triclinic Zr3Gd4O12 in P-1, triclinic | r2SCAN+rVV10 | maximum on-site magnetic moment 6.84 μB | magnetisation μ_0M 0.00 T | min(E_non-FM) − E_FM -3 meV per magnetic atom
SrCa6O(PO4)4 in R-3m | TASK | theoretical min. direct gap minus E_g (TASK mGGA) 0.00 eV
trigonal TaMg32Bi15O72 in P3, trigonal | r2SCAN meta-GGA | net magnetization 0.00 μB per atom
In4Sn3O12 in P-1, interstitial B | a hydrogen-like model (on r2SCAN's band mass) (remark: a hydrogen-like estimate) | donor ionisation energy (E_C − E_D) 0.01 eV | trap depth of the deepest defect level, relative to the nearest band edge 0.09 eV
tetragonal ZrMg8 in I4/mmm, tetragonal | r2SCAN+rVV10 | V/N 22.1 A^3/atom
Sc2BiSe in P-6m2 | r2SCAN meta-GGA | elastic shear modulus 43 GPa | E-modulus 107 GPa
rhombohedral Hf6ThCa2O16 in R-3, rhombohedral | HSE06 hybrid DFT | theoretical energy band gap 5.96 eV
orthorhombic Al5Au3Zr2 in Cmc21, orthorhombic | r2SCAN+rVV10 | net magnetization 0.00 μB per atom
tetragonal NbHfO4 in I41md, tetragonal, start: r²SCAN | spin-polarised G₀W₀@r2SCAN | r²SCAN-based G₀W₀ offset of the lowest unoccupied d level above the conduction band edge 0.00 eV
monoclinic La6Zn2O12 in Cm, monoclinic | the study of doping limits (r2SCAN, against HSE06's band edges) | Fermi-level limit for hole doping, measured upward from the top of the valence band 0.75 eV
GaSe2 in P-1 | r2SCAN meta-GGA | r2SCAN electronic dielectric constant 6.82
beta-tin monosulfide, interstitial H atom (H_i) | r2SCAN+rVV10, against HSE06's band edges | formation energy of interstitial H⁺ with the Fermi level at the valence band maximum 1.20 eV
hexagonal SrNaP in P-62m, hexagonal | the study of doping limits (r2SCAN, against HSE06's band edges) | depth of the n-type pinning level below the bottom of the conduction band -0.07 eV | Fermi-level limit for hole doping, measured upward from the top of the valence band -0.21 eV | lower of the n-type and p-type doping limits -0.21 eV
rhombohedral Zr4C3N in R-3m, rhombohedral, (01-18) facet | r2SCAN meta-GGA | γ_surf 1.66 J/m^2
tetragonal Mg2CaF6 in P42/mnm, tetragonal | r2SCAN meta-GGA | net magnetization 0.00 μB per atom
tetragonal ZrY2N3 in I4/mmm, tetragonal, neutral missing N atom (V_N) | r2SCAN with the RPA's correction | RPA-corrected E_f(V_X) for the most electronegative element X 3.78 eV
Zn2TiO4 in Pnma | r2SCAN meta-GGA | B_0 62 GPa; vs expt.: Zn2TiO4 (alloy, Fd-3m): bulk modulus 162 GPa (synchrotron XRD in a diamond-anvil cell)
thoreaulite (Ta2SnO6) | DD-r2SCANH with spin-orbit coupling | DD-r2SCANH minimum direct gap minus fundamental gap 0.02 eV
orthorhombic AuNi2La2 in Cmmm, orthorhombic | r2SCAN meta-GGA | V/N 21.4 A^3/atom
tetragonal NbTa4C4 in I4/m, tetragonal | r2SCAN meta-GGA | formation energy per atom -0.70 eV per atom
monoclinic Ga15PtGe4Sb8Te4 in Cm, monoclinic | r2SCAN+rVV10 | net magnetization 0.00 μB per atom
rhombohedral SnAg3Te3 in R-3, rhombohedral | r2SCAN meta-GGA | V/N 27.7 A^3/atom
tetragonal FeCaPH in P4/nmm, tetragonal | r2SCAN meta-GGA | maximum on-site magnetic moment 2.46 μB | magnetisation μ_0M 0.00 T | min(E_non-FM) − E_FM -213 meV per magnetic atom
NiAs-type cobalt monoantimonide, (11-23) facet | r2SCAN+rVV10 | work function 4.58 eV
monoclinic GeSeS in P21/c, monoclinic, (100) facet | r2SCAN+rVV10 | semi-local DFT electron affinity (EA) 4.21 eV | semi-local DFT ionization potential (IP) 6.07 eV
zircon-type ZrSiO4, (100) facet | r2SCAN+rVV10 | semi-local DFT electron affinity (EA) 2.92 eV | semi-local DFT ionization potential (IP) 8.19 eV
cubic TiFeLaSrO6 in F-43m, cubic | r2SCAN+U+rVV10 | D_calc 5.92 g cm⁻³ | decomposition energy (negative if stable) 42 meV atom⁻¹
monoclinic TeSO4 in Cc, monoclinic | r2SCAN+rVV10 | D_calc 4.29 g cm⁻³ | decomposition energy (negative if stable) 84 meV atom⁻¹ | cohesive energy 3.91 eV per atom
orthorhombic Co5Fe in Cmmm, orthorhombic, (131) facet, sites: 1 | RPA, on RPBE's structures | RPA adsorption energy of N 0.35 eV
tetragonal Os11Co5 in P4/mmm, tetragonal | r2SCAN meta-GGA | formation energy per atom 0.26 eV per atom
hexagonal InY3 in P63/mmc, hexagonal | r2SCAN meta-GGA | B_0 51 GPa
monoclinic Pd4B in C2/c, monoclinic | r2SCAN meta-GGA | formation energy per atom -0.25 eV per atom